Simulation summary

compound & symmetry & system & observed & functional & remark & cell volume per atom [A^3/atom] \\
\hline
HoMn6Al6 & Immm & - & - & GGA-PBE & - & 14 \\
CoAg$_4$Al$_7$ & P2/m & at p = 4 GPa & - & PET-MAD-S 1.6 (machine-learned potential) & - & 16 \\
MgRuP$_2$ & R3m & at p = 2 GPa & - & GGA-PBE & - & 20 \\
willemite-II Si$_3$N$_4$ & - & - & Si3N4 (P63/m): volume = 10.39 Å³/atom (200 K, diffraction) & GGA-PBEsol & - & 10 \\
InPbSi & P6$_3$/mmc & - & - & r²SCAN & - & 25 \\
ScIn$_2$GaN$_4$ & C2/m & - & - & r²SCAN & - & 12 \\
BaSrZr2O6 & P4/mmm & P4/mmm order with 67% unlike pairs & - & GGA-PBE & doubtful: the cells may differ in a second way, such as a distortion that only some of them made, so their differences needn't come from the stated change & 15 \\
ZrTiO4 & Pmmm & - & - & r²SCAN & - & 12 \\
tetragonal La2NiCdSb4 & P-4m2, tetragonal & - & - & PET-OMat-S (machine-learned potential) & - & 26 \\
CuGe4Se3Te2 & R3m & - & - & GGA-PBEsol & - & 22 \\
PtNiAgCu$_5$ & Pmm2 & under uniaxial strain of -0.75% in the [001] direction & - & SevenNet-0 (machine-learned potential) & - & 13 \\
Hf5CN4 & R-3m & +3% biaxial strain in the (0001) plane & - & GGA-PBEsol & - & 12 \\
Fe$_3$AuZn$_2$ & P$\bar{3}$m1 & - & - & GGA-PBEsol & - & 13 \\
HfTi$_2$VO$_8$ & Pmmm & - & - & MACE-MPA-0 (machine-learned potential) & - & 11 \\
TiSi$_2$O$_6$ & C2 & - & - & r²SCAN & - & 14 \\
CuS & P63mc & - & CuS (P63/mmc): volume = 17.04 Å³/atom (diffraction) & LDA & - & 16 \\
SnSi$_4$C$_5$ & R3m & ε$_{biax}$ = +4.5% in the (0001) plane & - & GFN1-xTB (tight binding) & - & 13 \\
Ir$_2$PtNiGe$_4$ & Pm & - & - & GGA-PBE & - & 16 \\
Zn$_2$SnSe$_2$Te & Imm2 & - & - & GGA-PBEsol & - & 22 \\
CrNbF$_6$ & I4/mmm & - & volume = 16.22 Å³/atom (293 K, diffraction) & PBE+U & - & 18 \\
TiOsSb & P31m & - & - & MACE-MPA-0 (machine-learned potential) & - & 18 \\
α-quartz SiO$_2$ & - & ε$_{biax}$ = +1% in the (0001) plane & unstrained SiO2 (P3221): volume = 12.56 Å³/atom (298 K, diffraction) & GGA-PBE & - & 14 \\
CoPtPd$_2$Si$_4$ & Pm & under uniaxial strain of +2% in the [010] direction & - & MACE-MPA-0 (machine-learned potential) & - & 14 \\
RuCoNiSi$_6$ & Imm2 & - & - & PET-OMat-S (machine-learned potential) & - & 14 \\
MnFePd3Ni3 & Amm2 & +1.5% uniaxial strain along [010] & - & MACE-MPA-0 (machine-learned potential) & - & 13 \\
Ta$_5$Al$_2$C$_3$ & R$\bar{3}$m & - & - & GGA-PBEsol & - & 13 \\
Ti3GeO8 & Cm & -3% biaxial strain in the (100) plane & - & GGA-PBEsol & - & 11 \\
Sc$_2$InGaSe$_6$ & R3 & - & - & SevenNet-0 (machine-learned potential) & - & 25 \\
Magnéli phase V$_5$O$_9$ & - & ε$_{biax}$ = +1.6% in the (001) plane & unstrained V5O9 (P-1): volume = 9.99 Å³/atom (diffraction) & GGA-PBEsol & - & 10 \\
CsCdCl$_3$ & R$\bar{3}$m & - & CsCdCl3 (P63/mmc): volume = 29.21 Å³/atom (diffraction) & GGA-PBEsol & - & 29 \\
SrMgCuSb$_2$ & P3m1 & - & - & GGA-PBEsol & - & 27 \\
BaSrNbTiO$_6$ & P4mm & ε$_{biax}$ = -2.4% in the (001) plane & - & SevenNet-0 (machine-learned potential) & - & 13 \\